First-principles data

| Crystal | Space group | Case | Theory | Remark | Result | expt. |
|---|---|---|---|---|---|---|
| CaAgGe | P63/mmc, hexagonal | - | r2SCAN+SOC | doubtful | density of electronic states g(E) within roughly 0.2 eV on either side of the Fermi level 0.502 states/eV per atom | - |
| ordered Mg0.25Zn0.75Se0.5Te0.5 | P3m1, trigonal | at 8 GPa | HSE06 | without LO-TO splitting | highest-frequency Γ mode without LO–TO splitting 362 cm^-1 | - |
| Sc2ZrN3 | Immm | - | HSE06 | without LO-TO splitting | highest-frequency Γ mode without LO–TO splitting 566 cm^-1 | - |
| Zn3TeN4 | I-42m, tetragonal | - | HISS | - | conduction-band effective mass 0.21 m₀ | - |
| Y2IrSi | Amm2, orthorhombic | - | PET-OMAD-S (machine-learned potential) | - | incompressibility 95 GPa | - |
| Ru2Ga3 | I4/mmm, tetragonal | - | r2SCAN-L | - | formation energy -0.30 eV/atom | - |
| CdAl2Te2Se2 | C2, monoclinic | - | WC | doubtful: it includes the strain energy of another functional's geometry | formation energy -0.58 eV/atom | - |
| HfCd | P4/nmm, tetragonal | - | r2SCAN+SOC | doubtful | average Fermi velocity 4.810 10⁵ m/s | - |
| ordered Al0.75Ga0.25P0.25As0.25Sb0.5 | Amm2, orthorhombic | - | r²SCAN | - | formation energy -0.38 eV/atom | - |
| Cd6SSeTe4 | P3m1, trigonal | - | PBEsol | - | formation energy -0.43 eV/atom | - |
| Ga2SSe2 | I41md, tetragonal | - | PBEsol | - | conduction-band effective mass 0.20 m₀ | - |
| Nb3In | P4/mmm, tetragonal | - | HSE06 | - | density of electronic states g(E) within roughly 0.2 eV on either side of the Fermi level 0.433 states/eV per atom | - |
| PtAg3 | Pm-3m, cubic | uniaxial [001] strain of +2% | rSCAN | - | computed energy gap 0.00 eV | - |
| NaCaBN2 | I-4m2, tetragonal | - | PBEsol | - | εs 5.7 | - |
| Ta2MoSe4Te2 | P3m1, trigonal | uniaxial [11-20] strain of -3.6% | optB88-vdW | - | computed energy gap 0.00 eV | - |
| Hf2RhAl3 | R-3m | - | MACE-MPA-0 (machine-learned potential) | - | incompressibility 138 GPa | - |
| 3R-MoS2 | R3m | +2% uniaxial strain along [0001] | rev-vdW-DF2 | - | lowest Γ-point phonon frequency excluding acoustic modes (imaginary reported as negative) 279.8 cm^-1; lattice thermal conductivity (κxx + κyy + κzz)/3 at 300 K 61.97 W/m·K; κL (⊥ c, 300 K) 91.98 W/m·K; lattice contribution to the c-axis thermal conductivity at 300 K 1.946 W/m·K; mean phonon thermal conductivity κph at 300 K, excluding phonon-isotope scattering 72.69 W/m·K | unstrained MoS2 (P63/mmc): thermal conductivity 52 W/(m K) (298 K, few-layer), thermal conductivity 110 W/(m K) (in the basal plane, 295 K, time-resolved magneto-optic Kerr effect), thermal conductivity 3.5 W/(m K) (along c, 295 K, picosecond transient thermoreflectance) |
| V3C2 | R-3c | - | r²SCAN | - | electrical resistivity at 300 K 57.8 μΩ·cm | - |
| MgCu2SiSeTe3 | Cm, monoclinic | +0.75% (001) biaxial strain | PET-MAD-S 1.6 (machine-learned potential) | - | lowest Γ-point phonon frequency excluding acoustic modes (imaginary reported as negative) 55.30 cm^-1 | - |
| LaNi2Ge | R-3m, rhombohedral | - | HISS | - | computed energy gap 0.00 eV | - |
| cadmium diarsenide | I4122, tetragonal | -3% (001) biaxial strain | r²SCAN | - | computed minimum direct band gap 1.021 eV | - |
| TaMo4 | R-3m, rhombohedral | - | r²SCAN | - | density 11.69 g/cc; average distance from each atom to its closest neighbor 2.730 Å; cell length a 4.494 Å; cell parameter along the c axis 13.76 Å; mean distance between the tantalum site and the 8 closest atoms 2.765 Å | - |
| GaAl3N4 | R3m | - | G0W0+BSE | - | n_BSE(589 nm) 2.234 | - |
| ordered Ge0.25Si0.75 | Cc, monoclinic | +3% strain along [100], no Poisson relaxation | PET-OMat-S (machine-learned potential) | - | energy difference ΔE with respect to the unstrained lattice 7.755 meV per atom; tension-positive uniaxial stress 4.066 GPa | - |